{"compound": "NbWTi2O8", "space_group": "Pm", "method": "r²SCAN", "cell volume per atom [Å³ per atom]": 11.0}
{"compound": "InAlN2", "space_group": "P3m1", "system": "+0.75% uniaxial strain along [1-100]", "method": "PBE+D3(BJ)", "cell volume per atom [Å³ per atom]": 13.1}
{"compound": "In2BSbAs2", "space_group": "Imm2", "system": "biaxial ε∥ = -0.75%, (001) plane", "method": "PET-OMAD-S (machine-learned potential)", "cell volume per atom [Å³ per atom]": 24.0}
{"compound": "quartz-type GeO2", "system": "biaxial ε∥ = +2.4%, (0001) plane", "method": "PET-MAD-S 1.6+D3(BJ) (machine-learned potential)", "cell volume per atom [Å³ per atom]": 13.9, "experimental value": "unstrained GeO2 (P3121): volume 13.54 Å³/atom (298 K, diffraction)"}
{"compound": "SnGeSe2", "space_group": "R-3m", "system": "biaxial ε∥ = +3%, (11-20) plane", "method": "PET-OMat-S (machine-learned potential)", "cell volume per atom [Å³ per atom]": 26.2}
{"compound": "NiSi2", "space_group": "I4/mmm", "method": "r²SCAN", "cell volume per atom [Å³ per atom]": 12.5, "experimental value": "NiSi2 (Fm-3m): volume 13.17 Å³/atom (diffraction)"}
{"compound": "Al2SeS", "space_group": "P-6m2", "method": "PBE+D4", "cell volume per atom [Å³ per atom]": 22.8}
{"compound": "Pb6Se5Te", "space_group": "P-6m2", "method": "PET-OMat-S (machine-learned potential)", "cell volume per atom [Å³ per atom]": 38.1}
{"compound": "InAlNAs", "space_group": "P3m1", "method": "GGA-PBEsol", "cell volume per atom [Å³ per atom]": 19.1}
{"compound": "WC-type NbN", "space_group": "P-6m2", "system": "biaxial ε∥ = -1.2%, (10-10) plane", "method": "PET-OMat-S (machine-learned potential)", "cell volume per atom [Å³ per atom]": 10.9, "experimental value": "unstrained NbN (P-6m2): volume 10.44 Å³/atom (diffraction)"}
{"compound": "Cu3Rh", "space_group": "R-3m", "method": "MACE-MPA-0 (machine-learned potential)", "cell volume per atom [Å³ per atom]": 12.8}
{"compound": "Ta3Mg", "space_group": "Pm-3n", "method": "r²SCAN", "cell volume per atom [Å³ per atom]": 18.2}